First-principles data

crystal, symmetry, system, theory, result, measured
hexagonal Mg6B2N, P-6m2, -, r²SCAN, "r2SCAN square-wire resistivity ρ (w = 8 nm, T = 300 K) 23.6 micro-ohm cm", -
trigonal Cd6Nd2S9, P31m, -, "r2SCAN with the gap of HSE06, with independent particles", Im(ñ) of the film at 193 nm 1.33; thin-film refractive index (n) at λ = 193 nm 2.45, -
rhombohedral Zr2S3, R-3m, -, r2SCAN+rVV10, mass density 4.47 g/cm^3; E_compound − E_competing phases 130 meV per atom; energy of cohesion 6.00 eV atom⁻¹; total DOS at the Fermi energy 0.28 per eV per atom, Zr2S3 (phase not stated): density = 4.29 g/cm³
Mo6PbS8 Chevrel phase, -, -, r²SCAN, atomic volume 19.2 Å3/atom, volume = 18.63 Å³/atom (diffraction)
tetragonal ordered Ga0.2Al0.8As, I-4, -, r²SCAN, incompressibility 75 GPa, -
orthorhombic Zr3Si4Se, Pmmn, -, r²SCAN, incompressibility 124 GPa, -
hexagonal V7Si2N10, P63/mmc, -, "r2SCAN, with independent particles", Im(ñ) of the film at 248 nm 1.84; thin-film refractive index (n) at λ = 248 nm 2.56, -
delafossite ScCuO2, R-3m, "temperature: 300, grain: 20", HSE, "largest principal value of the lattice thermal conductivity tensor at 300 K (HSE06, phonon BTE) 47.09 W/m·K; directionally averaged lattice thermal conductivity κ_L of the isotopically pure crystal at 300 K from the HSE06 phonon BTE 33.10 W/m·K; HSE06-BTE ratio of four-phonon to total scattering for heat-conducting modes at T = 300 K 10.0 %; κ-weighted median phonon MFP (HSE06, BTE, 300 K) 121.4 nm; lattice thermal conductivity along the a axis at 300 K from the Boltzmann transport equation with HSE06 24.91 W/m·K; lattice thermal conductivity κ_b at 300 K from HSE06 BTE calculations 24.91 W/m·K", -